Compound	Symmetry	System	Functional	Remark	Result	expt.
monoclinic InGaAl2Se6	Pm	+4.5% shear strain between [001] and [010]	PW91	-	calculated smallest direct gap 0.886 eV	-
wurtzite BP	-	+1% biaxial strain in the (0001) plane	GGA-PBE	without LO-TO splitting	top zone-centre optical mode 782 cm⁻¹	unstrained BP (zinc blende, F-43m): highest zone-centre phonon 794 cm⁻¹ (300 K, Raman scattering)